Formula, Space group, Case, Functional, Remark, Result, experiment
antimony(III) telluride, No. 166, "two-dimensional structure, 2 layers", PBE+D3(BJ), -, cleavage energy 0.48 J/m², -
S1 Se3 Sn1 Zr1, No. 156, "Cl-for-S substitution, 1 in 4", LAK, doubtful: it includes the strain energy of another functional's geometry, substitution energy -0.11 eV, -
L12 LaPb3, Pm-3m, -, rSCAN, -, V/N 30.2 Å3/atom, volume = 30.16 Å³/atom (diffraction)
Mo1 W2, No. 69, "(001) surface plane, 20.0 Å film", LDA, -, WF 4.75 eV, -
Ge1 Si7 Ta1 W3, No. 8, "neutral W monovacancy (site 2 of 3), 36-atom cell, from the pure elements", r2SCAN+SOC, doubtful: it includes the strain energy of another functional's geometry, formation enthalpy 3.55 eV, -
Fe2CoNi, Pmmm, "(110) surface, 8.1 Å film", LDA, -, WF 4.96 eV, -
Ge1 N8 Si5, No. 82, "C-for-N substitution (next to 1 Ge and 2 Si), 12.5% C", r²SCAN, -, calculated largest energy gap near the Fermi level 2.934 eV; calculated HOMO-LUMO gap 0.000 eV, -
nickel, No. 225, "(001) surface plane, 3.5 Å film", PBEsol, -, mean nearest-neighbour distance 2.366 Å; geometric slab thickness excluding atomic radii 1.613 Å; shortest interatomic distance d_min 2.366 Å, -
L21 MnNi2Sb, -, "(110) surface plane, 6.3 Å film", WC, -, "near-Fermi-level density of states (DOS, window half-width ≈ 0.2 eV) 0.715 states/eV per atom; spin polarisation of the electronic states near the Fermi level -14.64 %; maximum local spin moment 3.695 μB", -
KNaAu4, P63mc, -, PET-MAD-S 1.6 (machine-learned potential), -, bulk modulus B 69 GPa, -
CdO, F-43m, "neutral O vacancy, 32-atom cell", PBEsol, -, calculated largest energy gap near the Fermi level 1.082 eV; calculated HOMO-LUMO gap 1.082 eV, undoped CdO (phase not stated): band gap = 0.84 eV (low-temperature data where available)
Zr3N4, I41/amd, "neutral N vacancy, 28-atom cell", PBE, -, mean radial shift ⟨Δr⟩ of the defect's first neighbours (negative if inward) 0.088 Å; maximum host-atom displacement 0.113 Å, -